LDA predicts that Cs4PBr in R-3m has a density of electronic states g(E) within roughly 0.4 eV on either side of the Fermi level of 0.273 states/eV per atom.
GGA-PBE predicts that orthorhombic As₃Fe₂Mn₃Ru in Amm2 has a density of electronic states g(E) within roughly 0.4 eV on either side of the Fermi level of 0.562 states/eV per atom, a spin polarization P close to the Fermi level of -35.60 % and a max. atomic spin moment ms of 3.160 μ_B.
GGA-PBEsol gives In2PSb in R3m a density of electronic states g(E) within roughly 0.4 eV on either side of the Fermi level of 0.064 states/eV per atom.
rev-vdW-DF2 predicts that hexagonal PtRu₅ in P-6m2 (under +1.5% of biaxial strain in the (0001) plane) has a density of electronic states g(E) within roughly 0.4 eV on either side of the Fermi level of 0.987 states/eV per atom.
revTPSS gives Ga incorporated on the Si sublattice (Ga_{Si}) (next to 6 Mn and 3 Nb) in hexagonal MnNbSi in P-62m (16.7% Ga) a density of electronic states g(E) within roughly 0.4 eV on either side of the Fermi level of 0.724 states/eV per atom, a spin polarization P close to the Fermi level of 23.03 %, a total spin magnetic moment of the cell of 3.128 μ_B and a max. atomic spin moment ms of 0.647 μ_B.
GGA-PBEsol gives B incorporated on the C sublattice (B_{C}) in monoclinic CN₂Nb₂Ta in C2 (under +2.4% of biaxial strain in the (100) plane (on the ordered crystal's own axes), 1 in 4) a density of electronic states g(E) within roughly 0.4 eV on either side of the Fermi level of 0.465 states/eV per atom.
r²SCAN+rVV10 gives a neutral Mo-on-Ti antisite in TiMoN2 in P-6m2 (36-atom cell) a density of electronic states g(E) within roughly 0.4 eV on either side of the Fermi level of 0.262 states/eV per atom.
rSCAN predicts that C substituting for B in hexagonal ReB2 in P63/mmc (1 in 16) (remark: doubtful) has a density of electronic states g(E) within roughly 0.4 eV on either side of the Fermi level of 0.190 states/eV per atom.
revPBE gives hexagonal B₂Ru₃Y in P6/mmm a density of electronic states g(E) within roughly 0.4 eV on either side of the Fermi level of 0.686 states/eV per atom.
GGA-PBEsol predicts that O incorporated on the N sublattice (O_{N}) in δ′-NTi₂ (1 in 10) has a density of electronic states g(E) within roughly 0.4 eV on either side of the Fermi level of 0.480 states/eV per atom.
GGA-PBEsol gives rhombohedral Co₃S₂Sn₂ in R-3m a density of electronic states g(E) within roughly 0.4 eV on either side of the Fermi level of 0.557 states/eV per atom, a spin polarization P close to the Fermi level of 14.83 % and a max. atomic spin moment ms of 0.318 μ_B. When Co3S2Sn2 (R-3m) is measured, the ordered moment is 0.3 μB (rhombohedral shandite, for Co, earlier transport measurements as cited).
r²SCAN gives Al incorporated on the Sn sublattice (Al_{Sn}) (next to 1 C) in monoclinic CGeSn₂ in Cm (1 in 18) a density of electronic states g(E) within roughly 0.4 eV on either side of the Fermi level of 0.081 states/eV per atom.